{"compound": "orthorhombic In2W3O12", "method": "DFT (PBEsol)", "atomic volume [Å³/atom]": 18.9, "expt.": "volume = 18.38 Å³/atom (diffraction)"}
{"compound": "β-CaGe2", "method": "r2SCAN+rVV10", "atomic volume [Å³/atom]": 23.1}
{"compound": "Fe3ZrO8", "space_group": "Immm", "method": "DFT (r2SCAN)", "atomic volume [Å³/atom]": 10.7}
{"compound": "MgZr4N5", "space_group": "C2/m", "method": "DFT (r2SCAN)", "atomic volume [Å³/atom]": 11.8}